Calculated properties

| compound | symmetry | system | theory | remark | result | measured |
|---|---|---|---|---|---|---|
| NaAg2Cl3 | I4/mmm | (100) surface, 7.8 Å film | AM05 | - | IP 5.16 eV | - |
| AcPtI (actinium platinum iodide) | - | neutral $\mathrm{Vac_{Pt}}$ in a sheet, 24 atoms per supercell | HISS | - | IP 4.53 eV | - |
| CrCo$_{2}$Zn$_{2}$ intermetallic | No. 139 | neutral $\mathrm{Vac_{Zn}}$, 25 atoms per supercell | DFT-r2SCAN | - | electronic density of states near the Fermi level (within about 0.4 eV) 0.767 states/eV per atom | - |
| CdO (cadmium oxide) | No. 176 | - | PET-OMat-S (machine-learned potential) | - | atomic volume 20.6 A^3/atom | CdO (Fm-3m): volume 12.94 Å³/atom (diffraction) |
| BaAl2Sn2 | P4/nmm | (100) surface, 5.1 Å film | r²SCAN+SOC | - | specific surface energy 0.53 J m-2 | - |
| Ca$_{4}$Fe$_{4}$P$_{4}$CN$_{3}$ | No. 107 | - | DFT-HSE06 | - | electronic density of states near the Fermi level (within about 0.4 eV) 0.193 states/eV per atom; energy of mixing ΔE$_{mix}$ (reference states: CaFePN and CaFePC, both in space group P4/nmm) 50.54 meV atom⁻¹ | - |
| Zr$_{5}$Sb$_{3}$Se | No. 193 | neutral $\mathrm{Se_{i}}$, 36-atom simulation cell, with respect to the elemental phases | DFT (LDA) | doubtful: it includes the strain energy of another functional's geometry | formation enthalpy 1.98 eV | - |
| Ta$_{3}$W$_{2}$N$_{5}$ (tantalum tungsten nitride) | No. 187 | neutral $\mathrm{Vac_{N}}$ (site 1 of 3), 40-atom simulation cell, with respect to the elemental phases | DFT-r2SCAN | doubtful | formation enthalpy 1.49 eV | - |